Calculated properties

In the lab, C7H9N (Fdd2) shows a = 13.782, b = 14.805, c = 6.317 Å (120 K, diffraction, on the paper's own axes). With r²SCAN+D3(BJ), we obtain for C7H9N (Fdd2, no. 43) a lattice constant a of 13.58 angstrom, a lattice parameter b of 14.50 angstrom, a c-axis lattice parameter of 6.202 angstrom, a theoretical density of 1.165 g/cm³ and an average nearest-neighbour interatomic distance of 1.132 angstrom.